First-principles data

Compound & Symmetry & Case & Method & Remark & Result & observed \\
\hline
C₂₈H₂₀F₄N₆ & P2₁/m & - & rVV10 & doubtful & a 6.614 Å; c-axis lattice parameter 8.214 Å; shortest center-to-vertex distance in the F coordination polyhedron 1.361 Å; maximum first-shell bond length around fluorine 1.361 Å & a = 6.669, b = 22.884, c = 8.37 Å (single crystal, 300 K, single-crystal X-ray diffraction, on the paper's own axes) \\
Cd₃Zn₃S₂Te₄ & P3m1 & - & DFT (PBEsol) & - & a 4.267 Å; c-axis lattice parameter 21.22 Å; mass density 5.499 g/cc; average nearest-neighbor distance 2.563 Å & - \\
C₆H₁₁NO₅ & P1 & at 1 GPa & HSE06+D3 & - & a 5.326 Å; b lattice parameter 5.719 Å; c-axis lattice parameter 6.395 Å; mass density 1.673 g/cc; average nearest-neighbor distance 1.078 Å; shortest center-to-vertex distance in the N coordination polyhedron 1.038 Å & - \\
SrMg₂Sb₂O₈ & R-3 & (0001)-plane biaxial strain: +0.75% & hybrid DFT (HSE06) & - & a 5.216 Å; c-axis lattice parameter 22.69 Å; mass density 4.731 g/cc; average nearest-neighbor distance 1.994 Å; shortest center-to-vertex distance in the O coordination polyhedron 1.850 Å; maximum first-shell bond length around oxygen 2.085 Å & - \\
WMoSeTe3 & P-6m2 & - & r²SCAN+rVV10 & - & a 3.479 Å; c-axis lattice parameter 27.97 Å; mass density 8.402 g/cc; average nearest-neighbor distance 2.678 Å & - \\
TaAsP & P2/c & under uniaxial strain of -0.8% in the [010] direction & DFT (r2SCAN) & - & a 7.671 Å; b lattice parameter 6.672 Å; c-axis lattice parameter 9.125 Å; mass density 9.380 g/cc; average nearest-neighbor distance 2.515 Å; shortest center-to-vertex distance in the P coordination polyhedron 2.247 Å & - \\
Ag₂CuAsO₄ & P1 & - & DFT (r2SCAN) & - & a 5.002 Å; b lattice parameter 5.064 Å; c-axis lattice parameter 5.292 Å; mass density 6.422 g/cc; average nearest-neighbor distance 1.901 Å & - \\
AgCu & P4/mmm & - & DFT (r2SCAN) & - & a 2.809 Å; c-axis lattice parameter 3.656 Å; mass density 9.864 g/cc; average nearest-neighbor distance 2.700 Å; shortest center-to-vertex distance in the Cu coordination polyhedron 2.700 Å; maximum first-shell bond length around copper 2.809 Å & AgCu (amorphous): density = 9.75 g/cm³ (metallic glass) \\
MnCo₅Ga₂ & I4/mmm & - & DFT (PBEsol) & - & a 4.001 Å; c-axis lattice parameter 11.21 Å; mass density 9.051 g/cc; average nearest-neighbor distance 2.430 Å & - \\
Cs₂SnGeI₆ & R3m & under uniaxial strain of +1% in the [11-20] direction & DFT (PBEsol) & - & a 8.467 Å; c-axis lattice parameter 41.39 Å; mass density 4.696 g/cc; average nearest-neighbor distance 3.201 Å; shortest center-to-vertex distance in the Sn coordination polyhedron 3.037 Å; maximum first-shell bond length around tin 3.084 Å & - \\
Cu₄SnGeTe₆ & Cm & under uniaxial strain of -1% in the [010] direction & DFT (r2SCAN) & - & a 7.424 Å; b lattice parameter 12.70 Å; c-axis lattice parameter 7.424 Å; mass density 6.065 g/cc; average nearest-neighbor distance 2.582 Å; shortest center-to-vertex distance in the Sn coordination polyhedron 2.760 Å & - \\
MgCu2SiSe4 & Pmn21 & - & DFT (r2SCAN) & - & a 7.949 Å; b lattice parameter 6.783 Å; c-axis lattice parameter 6.514 Å; mass density 4.685 g/cc; average nearest-neighbor distance 2.356 Å; shortest center-to-vertex distance in the Si coordination polyhedron 2.294 Å & a = 7.953, b = 6.797, c = 6.507 Å (single crystal, 293 K, single-crystal X-ray diffraction, on the paper's own axes), density = 4.676 g/cm³ (orthorhombic, single crystal, calculated from X-ray cell) \\
C₆H₃Cl₃ & C2/c & (001)-plane biaxial strain: -0.8% & HSE06+D3 & - & a 9.488 Å; b lattice parameter 11.21 Å; c-axis lattice parameter 7.242 Å; mass density 1.663 g/cc; average nearest-neighbor distance 1.315 Å; shortest center-to-vertex distance in the H coordination polyhedron 1.082 Å & - \\
Y₄N₂STe₂ & C2/m & under uniaxial strain of +1.6% in the [001] direction & hybrid DFT (HSE06) & - & a 13.93 Å; b lattice parameter 4.001 Å; c-axis lattice parameter 10.55 Å; mass density 5.111 g/cc; average nearest-neighbor distance 2.432 Å; shortest center-to-vertex distance in the Y coordination polyhedron 2.134 Å & - \\
ScFeGe & I4/mmm & collinear AFM, moments changing sign from one (001) plane to the next & DFT (PBEsol) & - & a 3.872 Å; c-axis lattice parameter 12.57 Å; mass density 6.114 g/cc; average nearest-neighbor distance 2.519 Å & - \\
Fe5GaGe2 & I4/mmm & - & DFT (PBEsol) & - & a 5.634 Å; c-axis lattice parameter 5.654 Å; mass density 9.146 g/cc; average nearest-neighbor distance 2.442 Å & - \\